La3CoBr3 (Pm-3m) | PBEsol (remark: doubtful: it includes the strain energy of another functional's geometry) | formation energy -1.2 eV per atom
Al3Ga3AsP5 (P1, triclinic), at a pressure of 2 GPa | LDA | hole mass (harmonic mean over directions) 0.264 m_e
Co3Cu (P-6m2, hexagonal), sheared by +1.12% between the [1-100] and [0001] axes | MEAM (force field) | energy relative to the unstrained cell 0.296 meV/atom | shear stress 0.749 GPa
Sn5SSe4 (R-3m), -1% biaxial strain in the (0001) plane | LDA | volume 25 Å³ per atom
Ti2RhRu (P4/mmm, tetragonal) | PBE | volume 15 Å³ per atom
Sr5Ge3H (I4/mcm, tetragonal) | PET-OMAD-S (machine-learned potential) | formation energy -0.6 eV per atom
Al4Co (I4/m, tetragonal) | EAM (force field) | volume 15 Å³ per atom
BiSbTe3, nanosheet | PBEsol | lattice constant a 4.286 Å | lattice constant b 7.454 Å | mean distance to the nearest neighbour 3.024 Å | height between the outermost atoms 7.466 Å
MoVSe2Te2 (P3m1, trigonal) | PBE+D3(BJ) (remark: doubtful) | density of states within about 0.2 eV of the Fermi level 0.212 states/eV per atom | spin polarisation near the Fermi level -45.43 %
HfCdRb2Se4 (P-6m2, hexagonal), +1.5% isotropic strain within the (0001) plane | PET-OMAD-S (machine-learned potential) | energy relative to the unstrained cell 2.844 meV/atom | mean in-plane stress, positive in tension 0.950 GPa
SrPbGe2O6 (P4/mmm, tetragonal) | PBE | elastic constant C44 134.6 GPa
B2NP (P3m1) | LDA (remark: without LO-TO splitting) | highest zone-center phonon frequency 990 cm⁻¹
cadmium silicon diphosphide (CdSiP2) (I-42d, tetragonal), at the lattice parameters of CdSiAs2 | PET-OMAD-S+D3(BJ) (machine-learned potential) (remark: without LO-TO splitting) | highest zone-center phonon frequency 409 cm⁻¹
NdNaS2 (R-3m, rhombohedral), +1% isotropic strain within the (0001) plane | PBE | strain normal to the (0001) plane -0.806 %
titanium orthosilicate (TiSiO4) (Cmmm, orthorhombic) | PBE | lowest optical phonon at the zone centre (negative if imaginary) -32.34 cm⁻¹
ScInCu2O4 (P2/m, monoclinic), at the lattice parameters of Cu2InAlO4 | PBE+U | mean electron effective mass 0.58 electron masses
monoclinic BaBiO3 (C2/m) | r2SCAN+D4 | volume 17 Å³ per atom [lab value: volume 16.35 Å³/atom (diffraction)]
AlYSe3 (R32, rhombohedral) | PBEsol | formation energy -1.3 eV per atom
InGaPSb (R3m), +3% uniaxial strain along [11-20] | PBEsol | volume 27 Å³ per atom
Zn2MgTe3 (Imm2, orthorhombic) | HSE06+D3(BJ)-ATM | computed smallest direct gap 2.513 eV
SnTiSrBaO6 (I-4, tetragonal) | PBE | lattice constant a 5.746 Å | lattice constant c 8.157 Å | density 6.011 g/cm³ | mean distance to the nearest neighbour 2.154 Å
Nb7TiN8 (P2/m, monoclinic) | PET-OMat-S (machine-learned potential) | volume 11 Å³ per atom
CuNiCo (P3m1, trigonal) | SevenNet-0 (machine-learned potential) (remark: without LO-TO splitting) | highest zone-center phonon frequency 225 cm⁻¹
L10 GaMn | CHGNet 0.3.0 (machine-learned potential) | volume 14 Å³ per atom